Simulation summary

When BiInOTe in No. 67 (at 1.5 GPa) is calculated with GGA-PBEsol, the volume is 23.3 Å³/atom.

We ran PET-OMAD-S (machine-learned potential) on AgLaMg2 in No. 216 and found that its volume is 24.4 Å³/atom.

We ran LAK on bcc molybdenum (-1.5% [001] uniaxial strain) and found that its volume is 16.2 Å³/atom. In experiments on unstrained Mo (Im-3m), the volume is 15.58 Å³/atom (diffraction).

We ran PET-OMat-S (machine-learned potential) on GaAl2As2Sb in I-4m2 (+0.75% uniaxial strain along [100]) and found that its volume is 25.9 Å³/atom.

When Ti3Sb in No. 221 is calculated with GGA-PBEsol, the volume is 17.2 Å³/atom. In experiments on Ti3Sb (Pm-3n), the volume is 17.76 Å³/atom (diffraction).

When Mg3Cd3S4Se2 in No. 156 is calculated with r²SCAN, the volume is 25.2 Å³/atom.

When SnPbSeS in No. 25 ((100) plane strained biaxially by +2%) is calculated with SevenNet-l3i5 (machine-learned potential), the volume is 28.6 Å³/atom.

When Pd3ZnO6 in Cmmm is calculated with r²SCAN, the volume is 11.0 Å³/atom.